Calculations on K2MoOBr5 (space group I4mm) with DFT-PBEsol yield an E_form of -1.41 eV/atom.

Calculations on TaPtGa (space group F-43m) with PET-OMAD-S (machine-learned potential) yield an E_form of -0.57 eV/atom.

With DFT-r2SCAN, we obtain for TaRuSi (space group Cmcm) an E_form of -0.57 eV/atom.

With MACE-MPA-0 (machine-learned potential), we obtain for ordered Mg0.25Hg0.75S0.75Te0.25 (space group Pmn2_1) an E_form of -0.41 eV/atom.

Calculations on Mg3Hf4Zr2N3 (space group P-1) with DFT-r2SCAN yield an E_form of -0.95 eV/atom.

Calculations on TaTi3C2N2 (space group P4/mmm) with rev-vdW-DF2 (remark: doubtful: it includes the strain energy of another functional's geometry) yield an E_form of -1.45 eV/atom.

Calculations on AgMnInTe3 (space group P1) with DFT (LDA) (remark: doubtful: it includes the strain energy of another functional's geometry) yield an E_form of -0.02 eV/atom.

Calculations on ScV2Al4 (space group I4/mmm) with DFT-HSE06 yield an E_form of -0.43 eV/atom.

With TM, we obtain for TaNb3TiN5 (space group P3m1) an E_form of -1.33 eV/atom.

Calculations on CsInBr3 (space group Imm2) with SevenNet-0 (machine-learned potential) yield an E_form of -1.37 eV/atom.

With PET-OMat-S (machine-learned potential), we obtain for BaIr2As2 (space group I4/mmm) an E_form of -0.63 eV/atom.

With DFT-PBEsol, we obtain for B20 RhGe (space group P213) an E_form of -0.56 eV/atom. Experimentally, RhGe (Pnma) has a formation enthalpy of -113.8 kJ/mol (direct synthesis calorimetry).

Calculations on Cs2KZrOCl5 (space group I4mm) with DFT-HSE06 yield an E_form of -2.25 eV/atom.

With DFT-HSE06, we obtain for Zr2AlO (space group P6_3/mmc) (remark: doubtful: it includes the strain energy of another functional's geometry) an E_form of -1.48 eV/atom.

With MACE-MPA-0 (machine-learned potential), we obtain for CdSn (space group Pm-3m) an E_form of 0.08 eV/atom.

With rSCAN, we obtain for In5AlP5As (space group P3m1) (remark: doubtful: it includes the strain energy of another functional's geometry) an E_form of -0.43 eV/atom.

With DFT-HSE06, we obtain for LaAgAu2 (space group I4/mmm) an E_form of -0.58 eV/atom.

With DFT-r2SCAN, we obtain for RbCsMgBrCl3 (space group I4mm) an E_form of -2.21 eV/atom.

Calculations on Zr5Cd (space group Cmmm) with SOGGA11 yield an E_form of -0.03 eV/atom.

With PBEsol+SOC, we obtain for Mg4RhAg (space group P4/mmm) (remark: doubtful: it includes the strain energy of another functional's geometry) an E_form of -0.27 eV/atom.

Calculations on Sn3Ge2Si (space group Imm2) with PET-MAD-S 1.6 (machine-learned potential) yield an E_form of 0.05 eV/atom.

Calculations on YSc3C2S2 (space group P3m1) with SevenNet-0 (machine-learned potential) yield an E_form of -1.35 eV/atom.

Calculations on ordered CsMg0.5Cd0.5As0.5P0.5 (space group I2_12_12_1) with PET-MAD-S 1.6 (machine-learned potential) yield an E_form of -0.67 eV/atom.

With vdW-DF-cx, we obtain for WAlO4 (space group Cmmm) an E_form of -2.62 eV/atom.